First-principles data

We ran DFT (PBEsol) on rutile HfO2 and found that its electron effective mass m* is 0.72 m_e. When In3Ni2 [P-3m1, trigonal] (under 9 GPa) is calculated with DFT-LDA, the atomic volume is 15.9 Å3/atom. Measurements on In3Ni2 (P-3m1) at ambient pressure find a volume of 17.65 Å³/atom (diffraction). We ran PBE+D3(BJ) on WVS2Se2 [P3m1, trigonal] and found that its formation enthalpy is -0.79 eV/atom. When Sc2Si2O7 [P21/m, monoclinic] (at the lattice parameters of Y2Si2O7) is calculated with r2SCAN meta-GGA, the mean NN distance is 1.703 Å and the mean Sc-site bond distance (CN = 7) is 2.359 Å. We ran DFT (PBEsol) on K2TaNbO6 [P4/mmm] (+0.5% biaxial strain in the (110) plane) and found that its lattice parameter along the a axis is 3.991 Å, its c-axis lattice parameter is 8.016 Å, its theoretical density is 5.826 g/cm^3, its mean NN distance is 2.160 Å, its minimum first-shell coordination distance d_min of K is 2.811 Å and its distance from K to its farthest first-shell neighbor is 2.835 Å. We ran DFT-LDA on Sr2CdWO6 [Imm2] (remark: doubtful: it includes the strain energy of another functional's geometry) and found that its formation enthalpy is -2.78 eV/atom. We ran GFN1-xTB (tight binding) on SnMo6S8 Chevrel phase (-1.6% axial strain in the [0001] direction) and found that its calculated band gap is 0.00 eV. In the lab, unstrained SnMo6S8 (Chevrel phase, rhombohedral, R-3) shows a band gap of 0 eV (a metal, no gap). When AlB3N4 [Imm2] (at 3 GPa) is calculated with HSE03, the calculated direct gap Eg,dir is 3.833 eV. When MnInBr3 [R3m, rhombohedral] is calculated with HSEsol (remark: not the ground state), the largest local magnetic moment (spin contribution) is 4.549 Bohr magnetons. We ran PBE0 on Al2Se2ClBr [Pmm2, orthorhombic] ((001) plane strained biaxially by +2.4%) and found that its calculated direct gap Eg,dir is 3.054 eV. We ran bond-order (force field) on wurtzite CdSe [P63mc] (+1.6% biaxial strain in the (0001) plane) (remark: without LO-TO splitting) and found that its highest Γ-point phonon frequency is 223 1/cm. We ran DFT (PBEsol) on NbMnGe2 [P21, monoclinic] and found that its density of states within about 0.2 eV of the Fermi energy is 0.539 states/eV per atom, its electron spin polarization in an energy window around EF is 6.29 % and its largest local magnetic moment (spin contribution) is 2.226 Bohr magnetons. We ran PET-OMat-S (machine-learned potential) on FeBC [P63mc, hexagonal] and found that its atomic volume is 7.8 Å3/atom. When B20 CoSi [P213, cubic] (biaxially strained by -3% in the (001) plane, cell otherwise fixed) is calculated with DFT (PBEsol), the lowest optical-branch frequency at the BZ center (negative for an imaginary mode) is 223.2 1/cm. When PdTi3Si4 [Pm, monoclinic] is calculated with DFT (PBEsol), the mean Pd-site bond distance (CN = 7) is 2.591 Å. When wurtzite AlN ((10-10) plane strained biaxially by -1.6%) is calculated with DFT (PBEsol) (remark: without LO-TO splitting), the highest Γ-point phonon frequency is 731 1/cm. Experiment gives AlN (F-43m) a highest zone-centre phonon of 646 cm⁻¹ (film, infrared spectroscopic ellipsometry).